First-principles data

Pb₃Y (space group Pm-3m) was studied in DFT-r2SCAN, where its lowest zone-centre optic mode frequency (negative when imaginary) equals 64.06 cm⁻¹. Ni7Sn (space group P-6m2) was studied in DFT-r2SCAN, where its atomic volume equals 11.6 Å3/atom. Au₃Co₂Fe₂Ni₅ (space group Cm) was studied in DFT-HSE06, where its calculated bandgap equals 0.00 eV. ordered TlGaSe₁.₅S₀.₅ (space group Fmm2) was studied in DFT-r2SCAN, where its atomic volume equals 26.1 Å3/atom. Within PET-OMat-S (machine-learned potential), BaPd2In5 (space group Immm) (remark: without LO-TO splitting) is found to have a highest Γ-point phonon frequency of 212 cm⁻¹. Experimentally, unstrained Fe2O3 (γ, spinel, Fd-3m) has a saturation moment per atom of 0.46 μB. Rh2O3(II)-type Fe₂O₃ (space group Pbcn) ((100) plane strained biaxially by -2.25%, remaining dimensions unchanged) was studied in DFT-r2SCAN, where its total magnetic moment per atom equals 2.00 μ_B/atom. Sc4RuAu2Ga (space group R-3m) was studied in DFT-HSE06 (remark: without LO-TO splitting), where its highest Γ-point phonon frequency equals 246 cm⁻¹. In the lab, Sb (amorphous) at ambient pressure shows a band gap of 0.1 eV. bcc Sb (under an applied pressure of 4 GPa) was studied in HSEsol, where its calculated bandgap equals 0.00 eV. HgMgS₃Zn (space group P3m1) was studied in DFT-r2SCAN, where its electron effective mass m* equals 0.15 m₀. Ca₄Cu₅Ga₂Zn (space group Amm2) was studied in DFT-PBEsol, where its calculated bandgap equals 0.00 eV. Within vdW-DF3-opt1, AgSbTe2 (space group Cmmm) (remark: doubtful) is found to have an average Fermi velocity of 7.833 10⁵ m/s. rock-salt HgO (space group Fm-3m) (at 16 GPa) was studied in DFT-PBEsol, where its D(E) averaged from about 0.2 eV below to about 0.2 eV above E_F equals 0.351 states/eV per atom and its average Fermi velocity equals 3.484 10⁵ m/s. CsOsBr6 (space group R-3m) (at 1 GPa) was studied in rVV10+SOC, where its total magnetic moment per atom equals 0.34 μ_B/atom. Experimentally, Sb4O6 (phase not stated) has a formation enthalpy of -344 kcal/mol, or -1.49 eV/atom (298 K). Within optB88-vdW, O₃Sb₂ (space group Cmcm) (remark: doubtful: it relaxed to a cell whose proportions differ from the given one's by over 8%) is found to have a formation energy of -1.14 eV/atom. Within DFT-HSE06, KAg2PCl6 (space group R3) (+3% biaxial strain in the (0001) plane) is found to have an atomic volume of 32.3 Å3/atom. LiScTi2O6 (space group R3) was studied in DD-RSH-CAM, where its calculated bandgap equals 6.07 eV. C2H18CdN2O12S2 (space group P-1) (at 1 GPa) was studied in DFT (LDA), where its electron effective mass m* equals 1.06 m₀. NiPt₆Ru (space group P4/mmm) was studied in DFT-HSE06 (remark: doubtful), where its formation energy equals -0.17 eV/atom. Within r2SCAN+D3(BJ)-ATM, C13H10N4O5 (space group C2) (-1.5% biaxial strain in the (010) plane) (remark: doubtful) is found to have an electron effective mass m* of 3.52 m₀. When LuO4V (I41/amd) is measured, the optical gap is 3.76 eV (at an unstated temperature, by optical absorption, on a single crystal). scheelite-type LuO₄V (+1% [110] uniaxial strain) was studied in DFT-HSE06, where its calculated bandgap equals 4.09 eV. NpSb2 (space group Cmce) was studied in SCAN+rVV10, where its total magnetic moment per atom equals 1.25 μ_B/atom. LaCu3Al2 (space group P6/mmm) was studied in PET-MAD-S 1.6 (machine-learned potential), where its formation energy equals -0.33 eV/atom. Within DFT-HSE06, Ba₂BiLuO₆ (space group P4/mmm) (ordered, space group P4/mmm, 33% unlike pairs) is found to have a calculated bandgap of 0.00 eV. Within optB88-vdW, AgPd₂Zn (space group Fm-3m) is found to have an atomic volume of 15.5 Å3/atom. Within PET-OMAD-S (machine-learned potential), Mg₂Pb₃S₄Se (space group Imm2) is found to have a lowest zone-centre optic mode frequency (negative when imaginary) of -38.93 cm⁻¹. Within EAM (force field), Au₄NiPt₅ (space group P4/mmm) (remark: doubtful: it relaxed to a cell whose proportions differ from the given one's by over 8%) is found to have an isotropic shear modulus μ (Hill approximation) of 40.02 GPa, a modulus of elasticity (Hill average) of 113.1 GPa, a single-crystal elastic constant C11 of 269.2 GPa, a single-crystal elastic constant C12 of 177.6 GPa, a single-crystal elastic constant C13 of 205.5 GPa and a single-crystal elastic constant C33 of 245.7 GPa. Pd8AuGe2 (space group C2/m) (-1.5% biaxial strain in the (001) plane) was studied in DFT-r2SCAN, where its atomic volume equals 15.2 Å3/atom. AuZn₂ (space group Immm) (constrained to the AuAg₂ lattice) was studied in optB88-vdW (remark: doubtful), where its average Fermi velocity equals 11.37 10⁵ m/s. In₄Ni (space group Im-3m) was studied in HSEsol (remark: doubtful), where its D(E) averaged from about 0.2 eV below to about 0.2 eV above E_F equals 0.437 states/eV per atom, its isotropic shear modulus μ (Hill approximation) equals 22.25 GPa, its modulus of elasticity (Hill average) equals 60.52 GPa, its polycrystalline Poisson's ratio ν (Hill average) equals 0.360, its longitudinal acoustic velocity (polycrystalline average) equals 3.611 km s⁻¹ and its transverse sound velocity v_t of the polycrystalline aggregate equals 1.688 km s⁻¹. Ni₈PSb₂ (space group C2/m) was studied in PBEsol+DMFT, where its largest local d moment surviving at long times in the paramagnet equals 0.083 μB, its maximum short-time (τ = 0) d-shell moment equals 0.981 μB and its quasiparticle mass enhancement factor m*/m_b equals 1.407. Within PET-OMat-S (machine-learned potential), C₇Ge₂Sn₃ (space group P3m1) (remark: without LO-TO splitting) is found to have a highest Γ-point phonon frequency of 1086 cm⁻¹. Cd₅OTe₄ (space group I-4m2) (-1.2% [001] uniaxial strain) was studied in DFT-r2SCAN, where its a-axis lattice constant equals 4.507 Å, its c-axis length equals 29.58 Å, its crystal density equals 6.015 g cm⁻³, its mean distance to the closest neighbouring atom equals 2.671 Å, its shortest Cd–X distance (X in the first shell) equals 2.332 Å and its longest Cd bond length in the first coordination shell equals 2.818 Å.